First-principles data

Measurements on SrTiO3 (Pm-3m) find a band gap of 3.2 eV (bulk).
Q: What does hybrid DFT (HSE06) give for cubic SrTiO3 (Pm-3m)?
A: The computed band gap is 3.36 eV.

Task: estimate the DFT (PBE) result for monoclinic ScInGa2N4 (Pm, no. 6) (+4.5% [100] uniaxial strain) (remark: without LO-TO splitting).
Answer: top optical phonon 621 cm⁻¹

Measurements on K2SrCdSb2 (Pmc21) find a = 4.932, b = 9.81, c = 8.191 Å (X-ray diffraction, on the paper's own axes).
Task: estimate the DFT (PBEsol) result for orthorhombic K2SrCdSb2 (Pmc2_1, no. 26).
Answer: lattice constant a 4.916 Å, lattice constant b 9.801 Å, lattice constant c 8.144 Å, density 4.416 g/cm³ and mean distance to the nearest neighbour 3.159 Å

Task: estimate the WC result for B2 NiSi (Pm-3m, no. 221).
Answer: density of states within about 0.2 eV of the Fermi level 0.282 states/eV per atom and mean Fermi velocity 7.050 10⁵ m/s

Q: What does DFT (r2SCAN) give for monoclinic ordered NiSi0.25Ge0.75 (Cm, no. 8) (-1.6% [100] uniaxial strain)?
A: The density of states within about 0.2 eV of the Fermi level is 0.350 states/eV per atom.

Task: estimate the PW91 result for rhombohedral ScInO3 (R32, no. 155).
Answer: mean electron mass 0.36 electron masses

Q: What does SevenNet-0 (machine-learned potential) give for tetragonal TiSi3O8 (P-4m2, no. 115)?
A: The volume is 19.0 Å³ per atom.

Task: estimate the r²SCAN+rVV10 result for monoclinic ordered LiCl0.75Br0.25 (C2/m, no. 12) (remark: doubtful: it includes the strain energy of another functional's geometry).
Answer: energy of formation -2.05 eV per atom

In experiments on LuIn3 (Pm-3m), the volume is 23.59 Å³/atom (diffraction).
Task: estimate the DFT (PBE) result for LuIn3 (Pm-3m).
Answer: volume 24.6 Å³ per atom

Task: estimate the PET-OMat-S (machine-learned potential) result for orthorhombic ordered Si0.25Ge0.75 (Cmcm, no. 63).
Answer: volume 22.9 Å³ per atom

Q: What does DFT (PBE) give for tetragonal Ca2As (I4/mmm, no. 139)?
A: The volume is 27.7 Å³ per atom.

Task: estimate the rigid-ion Morse (force field) result for orthorhombic TiSiO4 (Cmmm, no. 65) (+1.5% [001] uniaxial strain).
Answer: volume 9.4 Å³ per atom

Q: What does hybrid DFT (HSE06) give for a sheet of SnSe (on the lattice of GeSe)?
A: The ionization potential is 4.41 eV.

Task: estimate the MACE-MPA-0 (machine-learned potential) result for tetragonal Ba3ZrNb2O9 (P4/mmm, no. 123).
Answer: elastic constant C44 61.85 GPa, Poisson's ratio (Hill average) 0.289, longitudinal speed of sound in a polycrystal 6.372 km/s, transverse speed of sound in a polycrystal 3.470 km/s and elastic Debye temperature 470.6 K

Q: What does DFT (PBEsol) give for rhombohedral WTi3 (R-3m, no. 166)?
A: The energy of formation is 0.03 eV per atom.

In the lab, HfRu (Pm-3m) shows a = 3.225 Å (diffraction).
Task: estimate the DFT (PBE) result for B2 HfRu (Pm-3m).
Answer: density 13.56 g/cm³, mean distance to the nearest neighbour 2.812 Å, lattice constant a 3.247 Å and mean distance from the Hf site to its 8 nearest neighbours 2.812 Å

Q: What does DFT (PBEsol) give for tetragonal AuLi2AsS4 (P-42m, no. 111)?
A: The volume is 20.4 Å³ per atom.

Q: What does PBE+D3(BJ) give for InGaS2 (P-6m2)?
A: The computed smallest direct gap is 1.049 eV.

Q: What does PBE+D3(BJ) give for a 2D slab of GeSSe (in-plane εxx = εyy = -2%) (remark: without LO-TO splitting)?
A: The top optical phonon is 361 cm⁻¹.

Task: estimate the DFT (PBEsol) result for L10 NiFe (P4/mmm, no. 123) ((001) in-plane biaxial strain of +1%).
Answer: lowest optical phonon at the zone centre (negative if imaginary) 213.7 cm⁻¹

Task: estimate the DFT (PBE) result for a sheet of SnPbSSe (remark: doubtful).
Answer: electron affinity 2.71 eV

Q: What does DFT (PBEsol) give for thortveitite-type Mg2As2O7 ((010) in-plane biaxial strain of +3%)?
A: The computed smallest direct gap is 3.044 eV.

Task: estimate the DFT (PBE) result for NiPtCd2Al8 (P2/m) (+1.5% biaxial strain in the (001) plane, other dimensions held).
Answer: density of states within about 0.4 eV of the Fermi level 0.317 states/eV per atom

Task: estimate the DFT (PBEsol) result for monoclinic MnCrP8 (C2, no. 5).
Answer: mean distance from the Mn site to its 6 nearest neighbours 2.279 Å